Al2CuTi3 in P3m1, trigonal by PET-OMAD-S (machine-learned potential) -> volume 15.5 A^3/atom
AlN in P42/mnm by DFT-LDA -> volume 10.6 A^3/atom; vs experiment: AlN (P63mc): volume 10.43 Å³/atom (diffraction)
InScZnSSe3 in P1, triclinic by GGA-PBEsol -> volume 25.9 A^3/atom
YHBrI in P63mc, hexagonal, +2% strain applied along the [0001] axis by r2SCAN+D3(BJ) -> lowest zone-centre optic mode frequency (negative when imaginary) 13.48 cm⁻¹
Al3GaCo4 in Pmmm, orthorhombic by r2SCAN+rVV10 -> volume 11.2 A^3/atom
IrWTa2 in Fm-3m, cubic by GGA-PBEsol (remark: without LO-TO splitting) -> highest-frequency Γ mode without LO–TO splitting 185 cm⁻¹
MgSe2 in R-3m, rhombohedral by DFT-LDA -> density of states within about 0.2 eV of the Fermi energy 0.120 states/eV per atom
VIrCo in P63/mmc, +1.5% biaxial strain in the (0001) plane by GGA-PBEsol -> density of states within about 0.2 eV of the Fermi energy 0.706 states/eV per atom, total energy per atom referenced to zero strain 11.09 meV per atom, mean in-plane stress σ_∥ (positive = tensile) 9.436 GPa